Calculated properties

Task: estimate the SCAN result for rhombohedral Li2I3 (R-3c, No. 167) (at 8 GPa).
Answer: electronic DOS in a window of about ±0.2 eV centered on the Fermi energy 0.439 states/eV per atom

Q: What does GGA-PBE give for tetragonal NiCoTaSi2 (I-4m2, No. 119)?
A: The electronic DOS in a window of about ±0.2 eV centered on the Fermi energy is 0.634 states/eV per atom.

Q: What does DFT-LDA give for orthorhombic Ti3TaSi4 (Pmmm, No. 47) ((100) in-plane biaxial strain of +2.4%)?
A: The electronic DOS in a window of about ±0.2 eV centered on the Fermi energy is 0.606 states/eV per atom, the E_strain is 10.96 meV atom⁻¹ and the average in-plane stress (tensile positive) is 5.212 GPa.

Task: estimate the DFT-LDA result for orthorhombic NiCoSrBaO5 (Pmmm, No. 47).
Answer: electronic DOS in a window of about ±0.2 eV centered on the Fermi energy 0.766 states/eV per atom, spin polarization ratio near the Fermi energy -75.78 % and maximum local spin moment 1.968 μ_B

Q: What does GGA-PBEsol give for tetragonal Pb5AgLa (P4/mmm, No. 123) ((001) in-plane biaxial strain of +0.75%)?
A: The electronic DOS in a window of about ±0.2 eV centered on the Fermi energy is 0.450 states/eV per atom and the average in-plane stress (tensile positive) is 0.257 GPa.

Task: estimate the DFT-LDA result for rhombohedral CdPbTe2 (R-3m, No. 166) (+2.4% strain along [0001], no Poisson relaxation).
Answer: electronic DOS in a window of about ±0.2 eV centered on the Fermi energy 0.148 states/eV per atom, E_strain 3.862 meV atom⁻¹ and uniaxial tensile stress (negative in compression) 1.758 GPa

Q: What does GGA-PBEsol give for L12 NbCo3 (Pm-3m) (-1% biaxial strain in the (001) plane)?
A: The electronic DOS in a window of about ±0.2 eV centered on the Fermi energy is 0.928 states/eV per atom, the average band velocity magnitude at EF is 2.737 10⁵ m/s, the E_strain is 2.943 meV atom⁻¹ and the average in-plane stress (tensile positive) is -4.101 GPa.

Task: estimate the GGA-PBE result for C16 Zr2Ni (I4/mcm) (-0.8% biaxial strain in the (001) plane).
Answer: electronic DOS in a window of about ±0.2 eV centered on the Fermi energy 1.058 states/eV per atom, E_strain 1.446 meV atom⁻¹ and average in-plane stress (tensile positive) -1.505 GPa

Task: estimate the r²SCAN result for CuGeO2 (P4/nmm).
Answer: electronic DOS in a window of about ±0.2 eV centered on the Fermi energy 0.271 states/eV per atom

Task: estimate the vdW-DF-C09 result for Mn3Ni3Sn2 (Amm2) (+1.2% biaxial strain in the (001) plane).
Answer: electronic DOS in a window of about ±0.2 eV centered on the Fermi energy 0.913 states/eV per atom, spin polarization ratio near the Fermi energy -9.78 % and maximum local spin moment 2.223 μ_B

Q: What does GGA-PBE give for cubic metallic silver (Fm-3m, No. 225) (remark: doubtful)?
A: The electronic DOS in a window of about ±0.2 eV centered on the Fermi energy is 0.276 states/eV per atom.

Task: estimate the GGA-PBE result for FeB-type hafnium monosilicide.
Answer: electronic DOS in a window of about ±0.2 eV centered on the Fermi energy 0.215 states/eV per atom

Task: estimate the LAK result for cubic AuW (Pm-3m, No. 221).
Answer: electronic DOS in a window of about ±0.2 eV centered on the Fermi energy 1.179 states/eV per atom and average band velocity magnitude at EF 3.777 10⁵ m/s

Task: estimate the MS2 result for tetragonal SnNbPb2Se6 (P4/mmm, No. 123).
Answer: electronic DOS in a window of about ±0.2 eV centered on the Fermi energy 0.240 states/eV per atom

Q: What does SCAN give for hexagonal ordered Ta0.25Nb0.75N (P-6m2, No. 187) (remark: doubtful)?
A: The electronic DOS in a window of about ±0.2 eV centered on the Fermi energy is 0.068 states/eV per atom.

Task: estimate the GGA-PBEsol result for NbZr2CN2 (P3m1).
Answer: electronic DOS in a window of about ±0.2 eV centered on the Fermi energy 0.331 states/eV per atom

Task: estimate the GGA-PBE result for hexagonal Na6CO (P-6m2, No. 187).
Answer: electronic DOS in a window of about ±0.2 eV centered on the Fermi energy 0.333 states/eV per atom

Task: estimate the GGA-PBEsol result for rhombohedral Au4NaSb2 (R-3m, No. 166).
Answer: electronic DOS in a window of about ±0.2 eV centered on the Fermi energy 0.263 states/eV per atom

Experiment gives Mn2La2O3Se2 (tetragonal layered, I4/mmm) an ordered moment of 4.5 μB (for Mn, neutron powder diffraction).
Q: What does GGA-PBEsol give for tetragonal Mn2La2O3Se2 (I4/mmm, No. 139) (in the ferromagnetic phase)?
A: The electronic DOS in a window of about ±0.2 eV centered on the Fermi energy is 0.404 states/eV per atom, the spin polarization ratio near the Fermi energy is -25.36 % and the maximum local spin moment is 3.537 μ_B.

Task: estimate the WC result for tetragonal Ni6FeMn (P4/mmm, No. 123).
Answer: electronic DOS in a window of about ±0.2 eV centered on the Fermi energy 0.754 states/eV per atom, spin polarization ratio near the Fermi energy -35.62 % and maximum local spin moment 3.290 μ_B

Task: estimate the GGA-PBEsol result for hexagonal PbGa2ZnO6 (P-6m2, No. 187) (remark: doubtful).
Answer: electronic DOS in a window of about ±0.2 eV centered on the Fermi energy 0.186 states/eV per atom

Task: estimate the PBE+D3(BJ) result for trigonal SnW2S6 (P3m1, No. 156) (+2.25% shear deformation between [1-100] and [11-20]).
Answer: electronic DOS in a window of about ±0.2 eV centered on the Fermi energy 0.072 states/eV per atom, E_strain 2.207 meV atom⁻¹ and shear stress τ 1.668 GPa

Q: What does PW91 give for Hf2ZrTiN4 (P2/m) (+2% biaxial strain in the (001) plane)?
A: The electronic DOS in a window of about ±0.2 eV centered on the Fermi energy is 0.367 states/eV per atom.

Task: estimate the GGA-PBEsol result for trigonal Co2RuSi6 (P-3m1, No. 164) (+1.5% uniaxial strain parallel to [0001]).
Answer: electronic DOS in a window of about ±0.2 eV centered on the Fermi energy 0.344 states/eV per atom, E_strain 1.704 meV atom⁻¹ and uniaxial tensile stress (negative in compression) 2.510 GPa

Q: What does GGA-PBE give for monoclinic Cu2AgCo (C2/m, No. 12) ((001) in-plane biaxial strain of +1%)?
A: The electronic DOS in a window of about ±0.2 eV centered on the Fermi energy is 0.872 states/eV per atom, the average band velocity magnitude at EF is 2.923 10⁵ m/s, the spin polarization ratio near the Fermi energy is -61.52 %, the maximum local spin moment is 1.596 μ_B, the E_strain is 1.073 meV atom⁻¹ and the average in-plane stress (tensile positive) is 1.478 GPa.

Task: estimate the r²SCAN result for orthorhombic TaTiSi4 (F222, No. 22) (at 16 GPa).
Answer: electronic DOS in a window of about ±0.2 eV centered on the Fermi energy 0.228 states/eV per atom

Q: What does PW91 give for hexagonal zinc telluride (P63/mmc, No. 194) (lattice parameters set to MnTe values)?
A: The electronic DOS in a window of about ±0.2 eV centered on the Fermi energy is 0.269 states/eV per atom and the average band velocity magnitude at EF is 4.869 10⁵ m/s.

Task: estimate the LAK result for TiW2NbC4 (Pmm2) (at 5 GPa).
Answer: electronic DOS in a window of about ±0.2 eV centered on the Fermi energy 0.499 states/eV per atom

Task: estimate the GGA-PBEsol result for monoclinic AlGaAu3La (P2/m, No. 10).
Answer: electronic DOS in a window of about ±0.2 eV centered on the Fermi energy 0.446 states/eV per atom

Task: estimate the PW91 result for a nanosheet of VTaSe2S2 (lattice parameters set to TaSnSe2S2 values).
Answer: electronic DOS in a window of about ±0.2 eV centered on the Fermi energy 0.653 states/eV per atom, spin polarization ratio near the Fermi energy 84.56 % and maximum local spin moment 1.660 μ_B

Q: What does DFT-LDA give for cubic CoFeNbSi (F-43m, No. 216) (+3% uniaxial strain parallel to [110])?
A: The electronic DOS in a window of about ±0.2 eV centered on the Fermi energy is 0.422 states/eV per atom, the average band velocity magnitude at EF is 2.088 10⁵ m/s, the spin polarization ratio near the Fermi energy is 50.13 % and the maximum local spin moment is 1.113 μ_B.

Q: What does GGA-PBE give for tetragonal Au2Lu (I4/mmm, No. 139)?
A: The electronic DOS in a window of about ±0.2 eV centered on the Fermi energy is 0.329 states/eV per atom, the Drude plasma energy ħω_p averaged over directions is 5.136 eV, the basal-plane Drude plasma energy ħω_p is 5.083 eV, the Drude plasma energy ħω_p along the c axis is 5.241 eV, the orientationally averaged ρλ figure of merit is 15.31 10⁻¹⁶ Ω m² and the (ρλ)_ab is 16.29 10⁻¹⁶ Ω m².